{"formula": "Ta3ZrSiGe3Te4", "sg": "Cm, monoclinic", "xc": "HSE06+D3(BJ)", "mean atomic volume [Å3/atom]": 20.3}
{"formula": "HgNa2SiSeTe3", "sg": "Cm, monoclinic", "xc": "r2SCAN", "mean atomic volume [Å3/atom]": 31.1}
{"formula": "Ca2Si", "sg": "Fm-3m", "xc": "PET-MAD-S 1.6 (machine-learned potential)", "mean atomic volume [Å3/atom]": 30.5}
{"formula": "SnV4B2Se", "sg": "P-6m2, hexagonal", "xc": "r2SCAN", "mean atomic volume [Å3/atom]": 13.2}
{"formula": "AuF2 (gold fluoride)", "sg": "Cmce, orthorhombic", "case": "uniaxial strain ε = +1% along [001]", "xc": "rVV10", "mean atomic volume [Å3/atom]": 15.8}
{"formula": "YAgZnAl2 intermetallic", "sg": "I4mm, tetragonal", "xc": "HSE06", "mean atomic volume [Å3/atom]": 19.3}
{"formula": "Sr2AuNi2", "sg": "Immm", "xc": "BEEF-vdW", "mean atomic volume [Å3/atom]": 22.8}
{"formula": "MoWFe6Si4 (molybdenum tungsten iron silicide)", "sg": "I4/mmm, tetragonal", "xc": "HSE03", "mean atomic volume [Å3/atom]": 10.9}
{"formula": "Sn2Cd4SeTe5", "sg": "P3m1", "xc": "PBEsol", "mean atomic volume [Å3/atom]": 27.4}
{"formula": "CaS2 (calcium sulfide)", "sg": "Immm, orthorhombic", "xc": "PBEsol", "mean atomic volume [Å3/atom]": 22.6}
{"formula": "HP1-SiS2", "sg": "P21/c, monoclinic", "case": "uniaxial strain ε = +1.6% along [010]", "xc": "HSE06+D3", "mean atomic volume [Å3/atom]": 24.0, "experiment": "unstrained SiS2 (I-42d): volume = 21.34 Å³/atom (diffraction)"}
{"formula": "K2PbHfTe4", "sg": "P2/m", "case": "at 1.5 GPa", "xc": "PET-OMAD-S (machine-learned potential)", "mean atomic volume [Å3/atom]": 32.4}
{"formula": "Cd2Sn3O8 (cadmium tin oxide)", "sg": "C2/m, monoclinic", "xc": "HISS", "mean atomic volume [Å3/atom]": 13.4}
{"formula": "TaW3Ag2", "sg": "Cmmm", "xc": "PET-OMat-S (machine-learned potential)", "mean atomic volume [Å3/atom]": 16.9}
{"formula": "ZnCd2HgS4 (zinc cadmium mercury sulfide)", "sg": "P-42m, tetragonal", "xc": "PET-OMat-S (machine-learned potential)", "mean atomic volume [Å3/atom]": 24.7}
{"formula": "ZnTe (zinc telluride)", "sg": "P6422, hexagonal", "case": "uniaxial strain ε = +0.75% along [0001]", "xc": "PET-MAD-S 1.6 (machine-learned potential)", "mean atomic volume [Å3/atom]": 26.0, "experiment": "unstrained ZnTe (F-43m): volume = 28.08 Å³/atom (diffraction)"}
{"formula": "BaSbAs", "sg": "Cmmm, orthorhombic", "case": "at p = 4.5 GPa", "xc": "MACE-MPA-0 (machine-learned potential)", "mean atomic volume [Å3/atom]": 29.9}
{"formula": "Pd2P4SO11", "sg": "P2, monoclinic", "xc": "PBEsol", "mean atomic volume [Å3/atom]": 14.6}
{"formula": "AuCuIn2Te4 (gold copper indium telluride)", "sg": "I-42m, tetragonal", "xc": "PBEsol", "mean atomic volume [Å3/atom]": 31.0}
{"formula": "K2SnTaO6 (potassium tin tantalum oxide)", "sg": "Fm-3m, cubic", "xc": "HSE06", "mean atomic volume [Å3/atom]": 13.1}
{"formula": "MnCo intermetallic", "sg": "Pmma, orthorhombic", "case": "(001) in-plane biaxial strain of +1%", "xc": "PBEsol", "mean atomic volume [Å3/atom]": 10.1}
{"formula": "HfAu intermetallic", "sg": "P4/mmm, tetragonal", "xc": "PBEsol+SOC", "mean atomic volume [Å3/atom]": 18.5}
{"formula": "ordered MgSe0.5Te0.5", "sg": "R3m, rhombohedral", "xc": "PET-MAD-S 1.6+D3(BJ) (machine-learned potential)", "mean atomic volume [Å3/atom]": 29.3}
{"formula": "SrCaAu2Ga2 intermetallic", "sg": "P-3m1, trigonal", "xc": "HSE06", "mean atomic volume [Å3/atom]": 23.4}
{"formula": "PbO", "sg": "Imm2", "case": "+1.6% biaxial strain in the (001) plane", "xc": "PBEsol", "mean atomic volume [Å3/atom]": 19.2, "experiment": "unstrained PbO (P4/nmm): volume = 19.64 Å³/atom (2 K, diffraction)"}
{"formula": "ordered Mg0.5Cd0.5O", "sg": "R-3m, rhombohedral", "case": "(0001) in-plane biaxial strain of -1%", "xc": "PBEsol", "mean atomic volume [Å3/atom]": 11.1}
{"formula": "NiAu3", "sg": "P4/mmm", "xc": "WC", "mean atomic volume [Å3/atom]": 15.7}
{"formula": "ZnAlBO4", "sg": "I-4", "case": "-1.6% biaxial strain in the (001) plane", "xc": "vdW-DF-cx", "mean atomic volume [Å3/atom]": 10.1}
{"formula": "kesterite SnZnAg2Te4", "case": "(001) in-plane biaxial strain of +2.25%", "xc": "PET-OMat-S (machine-learned potential)", "mean atomic volume [Å3/atom]": 33.6}
{"formula": "VRuPtAu intermetallic", "sg": "Pmmm, orthorhombic", "case": "(100) in-plane biaxial strain of +3%", "xc": "PBEsol", "mean atomic volume [Å3/atom]": 14.8}
{"formula": "Co4NbV3 intermetallic", "sg": "I4/mmm, tetragonal", "xc": "SOGGA", "mean atomic volume [Å3/atom]": 11.8}
{"formula": "In3GaAlN5", "sg": "R3m", "case": "+3% biaxial strain in the (10-10) plane", "xc": "PET-OMat-S (machine-learned potential)", "mean atomic volume [Å3/atom]": 14.6}